Al2 As1 Ga1 N2 (space group P2_1) by PET-OMat-S (machine-learned potential) → formation energy -0.70 eV per atom
ZnS (space group P3m1) by PBE → lattice constant a 3.850 Å, lattice constant c 50.32 Å, density 4.007 g/cm³, mean distance to the nearest neighbour 2.358 Å, shortest distance from Zn to another atom 2.357 Å; vs observed: ZnS (α, wurtzite, P63mc): density 4.08 g/cm³
As1 La1 Te1 (space group Pnma), +3.6% biaxial strain in the (001) plane by PBE → energy relative to the unstrained cell 24.77 meV/atom, mean in-plane stress, positive in tension 3.611 GPa
N8 Si3 Zr3 (space group R-3m) by PET-OMat-S+D3(BJ) (machine-learned potential) → elastic constant C44 52.24 GPa, Poisson's ratio (Hill average) 0.368, longitudinal speed of sound in a polycrystal 7.701 km/s, transverse speed of sound in a polycrystal 3.524 km/s, elastic Debye temperature 533.7 K
Tl (space group Im-3m) by PBEsol → density of states within about 0.2 eV of the Fermi level 0.446 states/eV per atom, mean Fermi velocity 12.88 10⁵ m/s, Drude plasma energy (mean over directions) 8.709 eV, resistivity times mean free path, ρλ (mean over directions) 9.072 10⁻¹⁶ Ω m²
Hf2 K1 La1 O6 (space group Amm2) by PBEsol → electron effective mass 0.68 electron masses
half-Heusler TiNiGe (space group F-43m) by PBEsol → volume 14.6 Å³ per atom
Al3 As3 Ga1 P1 (space group Cm) by WC (remark: doubtful) → electron effective mass 0.32 electron masses
SnSiGe2 (space group R-3m), +0.75% biaxial strain in the (0001) plane by TPSS → density of states within about 0.2 eV of the Fermi level 0.180 states/eV per atom
Co3Ag3Al2 (space group Fmmm) by PBEsol → formation energy 0.07 eV per atom
In1 N1 by PET-OMat-S (machine-learned potential) (remark: without LO-TO splitting) → highest zone-center phonon 538 cm⁻¹; vs observed: In1 N1 (F-43m): highest zone-centre phonon 457 cm⁻¹ (film, Raman scattering)
Ca1 In1 P2 Rb1 (space group P-4m2) by PBEsol (remark: doubtful) → static dielectric constant 10.6
Co1 Si2 Ta1 (space group Pmmm) by PET-OMat-S (machine-learned potential) → bulk modulus 176 GPa
As2 Sn1 Zn1 (space group R3m) by SevenNet-l3i5 (machine-learned potential) → shear modulus (Hill average) 17.06 GPa, Young's modulus (Hill average) 45.90 GPa, energy relative to the I-42d structure 30.93 meV/atom, Poisson's ratio (Hill average) 0.345, longitudinal speed of sound in a polycrystal 3.704 km/s, transverse speed of sound in a polycrystal 1.800 km/s; vs observed: As2 Sn1 Zn1 (I-42d): Young's modulus 98 GPa, transverse speed of sound 2.49 km/s
Sb (space group R-3m) by PBE+D3(BJ) → volume 28.4 Å³ per atom; vs observed: Sb (Pm-3m): volume 31.55 Å³/atom (diffraction)
Ga2 N3 Sc1 (space group P3m1) by LDA → volume 12.0 Å³ per atom
As2 O7 Si1 (space group P6_3/m) by LDA → formation energy -1.69 eV per atom
Cd2 Hg1 S2 Se1 (space group P3m1) by Stillinger-Weber (force field) → shear modulus (Hill average) 32.11 GPa, Young's modulus (Hill average) 81.45 GPa, elastic constant C11 104.0 GPa, elastic constant C12 36.20 GPa, elastic constant C13 34.41 GPa, elastic constant C33 109.7 GPa
HfZrTi2O8 (space group Pmm2) by PBEsol → formation energy -3.22 eV per atom
Al1 Mn3 (space group I4/mmm) by PBEsol → volume 12.0 Å³ per atom
zinc-blende BP (space group F-43m) by PBEsol → electron effective mass 0.31 electron masses; vs observed: electron mass 0.67 m_e (zincblende, 300 K)
C6 Hf1 Si5 (space group P3m1) by PBEsol → formation energy -0.16 eV per atom
Hf2 Si4 Ta1 Ti1 (space group Pmmm) by WC → density of states within about 0.2 eV of the Fermi level 0.525 states/eV per atom
ordered Hf0.75Zr0.25O2 (space group P1), +0.75% biaxial strain in the (001) plane by HSE06@PBE → theoretical band gap 6.03 eV
Nb1 O6 Pb2 Zr1 (space group P4mm), -1.2% biaxial strain in the (001) plane by PBEsol → density of states within about 0.2 eV of the Fermi level 0.273 states/eV per atom, energy relative to the unstrained cell 2.895 meV/atom, mean in-plane stress, positive in tension -2.549 GPa
calcite-type VBO3 (space group R-3c) by PBEsol → density 4.120 g/cm³, mean distance to the nearest neighbour 1.510 Å, lattice constant a 4.609 Å, lattice constant c 14.43 Å, mean distance from the V site to its 6 nearest neighbours 2.016 Å; vs observed: a = 4.573, c = 14.32 Å (diffraction)
La1 Pt2 Si2 (space group P4/nmm) by PBEsol → density of states within about 0.2 eV of the Fermi level 0.527 states/eV per atom
Al1 In5 N2 Sb4 (space group P3m1) by PET-OMAD-S (machine-learned potential) (remark: without LO-TO splitting) → highest zone-center phonon 707 cm⁻¹
Ag1 K5 Se3 (space group P-62m) by PBEsol → lattice constant a 8.796 Å, lattice constant c 4.767 Å, density 2.809 g/cm³, mean distance to the nearest neighbour 2.953 Å
O10 Ta3 V1 (space group Pm), +3.6% biaxial strain in the (001) plane, other dimensions held by LDA → mean in-plane stress, positive in tension 12.23 GPa
paraelectric LiNbO3, -0.5% biaxial strain in the (11-20) plane by PET-OMAD-S (machine-learned potential) → volume 10.5 Å³ per atom; vs observed: unstrained LiNbO3 (R-3c): volume 10.29 Å³/atom (diffraction)
Mg1 O3 Si1 (space group R3c), +1.2% biaxial strain in the (0001) plane by RPBE → theoretical smallest direct gap 4.847 eV; vs observed: unstrained Mg1 O3 Si1 (enstatite, Pbca): band gap 8.8 eV (300 K, normal-incidence specular reflectance)